Formula; Symmetry; Case; Functional; Cell volume per atom [A^3/atom]; measured
Pt2Cu7; Cmcm, no. 63; -; r2SCAN; 12.4; -
YAlO3; Pnma; -; r2SCAN; 10.2; YAlO3 (P63/mmc): volume 12.34 Å³/atom (diffraction)
ScSeI; Pmmn, no. 59; -; rev-vdW-DF2; 30.5; -
PtMo7Se16; P1; -; r2SCAN+rVV10; 21.1; -
Tb6FeBi2; P-62m; -; r2SCAN+rVV10; 27.9; -
Mn3Al5; I4/mmm, no. 139; -; r2SCAN; 14.1; -
LaTa3O9; P21/m; -; HSE06; 14.8; LaTa3O9 (Pnma): volume 12.11 Å³/atom (diffraction)
CaMnGeO4; Pnma, no. 62; -; HSE06; 13.5; -
Th2Ge3; Fmmm, no. 69; spin polarisation off; r2SCAN; 24.4; -
RbLi2PSe4; I-42m, no. 121; -; r2SCAN+rVV10; 25.4; -
Eu3HgO; Pm-3m, no. 221; -; r2SCAN; 25.1; -
rutile TiO2; -; -; r2SCANh; 10.3; volume 10.39 Å³/atom (300 K, diffraction)
C6H10O2N2·H2O; P-1; -; r2SCAN+rVV10; 8.0; volume 8.55 Å³/atom (diffraction)
SmPO4; P21/c, no. 14; -; r2SCAN; 11.9; volume 11.76 Å³/atom (diffraction)
Gd8Lu7RhO24; P-1, no. 2; -; r2SCAN; 13.5; -
La3ZnSi3; Imm2, no. 44; -; r2SCAN; 24.5; -
Sr2Nb16PO28; Pm; no spin; r2SCAN; 12.4; -
Ba3Ti3O8; Cmcm; no spin; r2SCAN; 14.3; -
BaGa2As2; P2/m; -; r2SCAN; 26.0; BaGa2As2 (P21/c): volume 25.62 Å³/atom (200 K, diffraction)
PuCo2B2; I4/mmm, no. 139; -; r2SCAN; 12.0; -
Gd2Co2AlC; Immm, no. 71; -; r2SCAN; 17.4; -
Ce3Mn4Ge4; Immm, no. 71; -; r2SCAN; 20.2; -
PbMg8Cd15S24; P1; -; r2SCANh; 24.7; -
ErPdPb; P-62m, no. 189; -; r2SCAN; 22.1; -
Ca3Pd2AsP2; Cmcm, no. 63; -; r2SCAN; 20.7; -
Ag2CuAsS4; I-4, no. 82; -; r2SCAN+rVV10; 20.6; -
Ruddlesden-Popper Sr4Fe3O10; -; -; r2SCAN; 12.0; -
Ti7Nb8C16Sb; P-1, no. 2; spin polarisation off; r2SCAN; 10.9; -
Zr8In; Cmcm, no. 63; spin polarisation off; r2SCAN+rVV10; 22.9; -
Nb8Zn; I4/mmm, no. 139; -; r2SCAN; 17.6; -
CdMnI4; C2/m, no. 12; -; r2SCAN+rVV10; 34.9; -
HgSb2; I4122, no. 98; -; r2SCAN; 32.6; -